Computed values

When MnKHO (Cc) is calculated with r2SCAN+rVV10, the lead of parallel spins over the best other order is -184 meV per magnetic atom.
When PaAgSe3 (Cmc21) is calculated with r2SCAN+D4, the volume is 24.9 Å³ per atom.
We ran r2SCAN+rVV10 on SnHgAg2S4 (I-4) and found that its volume is 24.4 Å³ per atom.
When RhNiCsTe2 (I-4m2) is calculated with GGA-PBE, the formation energy is -0.39 eV per atom.
When BiRbSe2 (R-3m) is calculated with r²SCAN, the formation energy is -0.91 eV per atom.
We ran r²SCAN on LiV4O4F (I4/mmm) and found that its formation energy is -2.34 eV per atom.
We ran r2SCAN+rVV10 on MnOF (P21/c) and found that its volume is 11.1 Å³ per atom.
We ran GGA-PBEsol on Rb2KAuSe2 (R3m) and found that its calculated band gap is 1.84 eV.
We ran r2SCAN+rVV10 on PaOF3 (R32) and found that its density is 4.50 g/cm³, its energy above competing phases is 132 meV/atom and its cohesive energy is 6.33 eV/atom.
We ran r2SCAN+U+rVV10 on Mn2FeCl6 (Pnnm) and found that its calculated least direct gap is 3.26 eV.
We ran r2SCAN+rVV10 on V2MgO3 (C2/m) and found that its volume is 9.6 Å³ per atom.
When AuCs5Se2 (P4/nmm) is calculated with r²SCAN, the volume is 47.5 Å³ per atom.
We ran r2SCANh on ReLi5O6 (C2/m) and found that its volume is 8.5 Å³ per atom. When it is measured, the volume is 8.70 Å³/atom (diffraction).
We ran GGA-PBE on TlCsSiO4 (Cc) and found that its volume is 19.3 Å³ per atom.
We ran GGA-PBE on Ti2Tb2O5S2 (I4/mmm) and found that its formation energy is -2.91 eV per atom.
When FeFrF3 (C2/c) is calculated with HSE, the formation energy is -2.66 eV per atom.